DFT results

compound	symmetry	case	experiment	method	remark	result
CoPtNi2 intermetallic	#12	-	-	r2SCAN	doubtful: it includes the strain energy of another functional's geometry	formation energy 0.0 eV/atom
wurtzite AlAs	P63mc	-	AlAs (F-43m): volume 22.67 Å³/atom (diffraction)	CHGNet 0.3.0 (machine-learned potential)	-	V/N 24 Å³ per atom
ordered GaP0.2As0.8	#160	-0.5% biaxial strain in the (0001) plane	-	SevenNet-l3i5 (machine-learned potential)	-	energy difference ΔE with respect to the unstrained lattice 0.475 meV atom⁻¹; average in-plane stress (tensile positive) -0.660 GPa
Sn2LaTaO6	C2/m	-	-	PBE	doubtful: it includes the strain energy of another functional's geometry	formation energy -2.3 eV/atom
beryllium zinc oxide (Be3ZnO4)	#121	+1% biaxial strain in the (001) plane	-	PBEsol	without LO-TO splitting	highest Γ-point phonon frequency 774 cm^-1
1T-PdSe2	-	-	-	PET-OMat-S (machine-learned potential)	doubtful: it includes the strain energy of another functional's geometry	structural energy difference relative to the Pbca form -16.62 meV atom⁻¹
lead zirconium titanium oxide (Pb2ZrTiO6)	#44	+1.5% shear strain between [001] and [010]	-	PBE	-	electron effective mass m* 0.96 m₀
cadmium mercury zinc selenide (CdHgZn2Se4)	#156	+3% biaxial strain in the (0001) plane	-	PBEsol	-	lattice parameter a 4.259 Å; c 13.43 Å; density ρ 5.978 g/cc; mean nearest-neighbour distance 2.533 Å; shortest center-to-vertex distance in the Cd coordination polyhedron 2.625 Å; distance from Cd to its farthest first-shell neighbor 2.634 Å
Co3Fe intermetallic	#221	-	-	PBE	-	density ρ 8.694 g/cc; mean nearest-neighbour distance 2.505 Å; lattice parameter a 3.542 Å; mean distance d_avg of the 12 nearest atoms from the Co site 2.505 Å
copper indium gallium oxide (Cu2InGaO4)	#10	-	-	LDA+U	doubtful	mh* (harmonic average over directions) 2.267 m₀
NiW2 intermetallic	#225	on the lattice of NiCu2	-	r2SCAN	-	electronic density of states near the Fermi level (within about 0.2 eV) 0.942 states/eV per atom; average Fermi velocity 4.771 10⁵ m/s; maximum spin magnetic moment on a single atom 0.000 μB
BaAl2ZrSe6	I-42m	-	-	SevenNet-l3i5 (machine-learned potential)	-	V/N 24 Å³ per atom
GaSiGe2	#1	P1 order with 62% unlike pairs	-	LDA	doubtful	electronic density of states near the Fermi level (within about 0.4 eV) 0.343 states/eV per atom
half-Heusler LaPtBi	-	-	-	PET-OMat-S (machine-learned potential)	-	V/N 28 Å³ per atom
CdMnSe2	P3m1	-	-	PBE	-	magnetic moment 1.2 Bohr magnetons per atom
AgCuCoSn	F-43m	at 7.5 GPa	-	r2SCAN	doubtful	magnetic moment 0.4 Bohr magnetons per atom
CdGe3Cu2O6	#99	-	-	rev-vdW-DF2	-	electronic density of states near the Fermi level (within about 0.4 eV) 0.216 states/eV per atom
Ga2AsI	#156	on the lattice of Ga2PI	-	r2SCAN	doubtful	electronic density of states near the Fermi level (within about 0.4 eV) 0.207 states/eV per atom
sodium lead tungsten oxide (Na6PbWO8)	#3	-	-	AM05	-	theoretical Eg (direct) 1.834 eV
Cs2Mn3N2Se	#191	-	-	MACE-MPA-0 (machine-learned potential)	not the ground state	lowest Γ-point phonon frequency excluding acoustic modes (imaginary reported as negative) -198.6 cm^-1
CuSbSe2	#160	-	CuSbSe2 (orthorhombic, Pnma): optical gap 1.05 eV (single crystal, solvothermally grown)	PBEsol	-	theoretical band gap 0.0 eV
cubic perovskite BaTiO3	-	+3% uniaxial strain along [001]	unstrained BaTiO3 (Pm-3m): volume 12.87 Å³/atom (diffraction)	PET-MAD-S 1.6 (machine-learned potential)	-	V/N 13 Å³ per atom
calcium zinc oxide (CaZn5O6)	#157	-	-	MACE-MPA-0 (machine-learned potential)	-	formation energy -1.8 eV/atom
cobalt zirconium niobium oxide (CoZrNb2O8)	#3	-	-	PBE+U	-	lattice parameter a 4.839 Å; unit-cell edge length b 5.814 Å; c 5.156 Å; angle between the a and c axes of the conventional cell 90.80 deg
AlB3As4	#215	-	-	RPBE+D3	-	V/N 16 Å³ per atom
HfVSe4	C2/m	-	-	r2SCAN+rVV10	-	magnetic moment 0.2 Bohr magnetons per atom
MgY2NiLi intermetallic	#65	-	-	revPBE	-	electronic density of states near the Fermi level (within about 0.2 eV) 0.706 states/eV per atom
AgBiPCl	#31	-1.5% uniaxial strain along [100]	-	PBE+D3(BJ)	-	lattice parameter a 4.007 Å; unit-cell edge length b 10.71 Å; c 4.298 Å; density ρ 6.902 g/cc; mean nearest-neighbour distance 2.552 Å; shortest center-to-vertex distance in the Bi coordination polyhedron 2.704 Å
lanthanum lutetium oxide (LaLuO3)	#156	+0.8% uniaxial strain along [0001]	-	PBE+D3(BJ)	-	V/N 15 Å³ per atom
AlSi2O6	#21	-	-	PBE	-	electronic density of states near the Fermi level (within about 0.2 eV) 0.681 states/eV per atom
hafnium tin sulfide (HfSnS4)	#65	-	-	r2SCAN	doubtful: it includes the strain energy of another functional's geometry	formation energy -1.0 eV/atom
TiO2	P3221	-0.8% biaxial strain in the (0001) plane	unstrained TiO2 (rutile, P42/mnm): highest zone-centre phonon 826 cm⁻¹ (B2g, highest Raman-active mode)	rev-vdW-DF2	without LO-TO splitting	highest Γ-point phonon frequency 937 cm^-1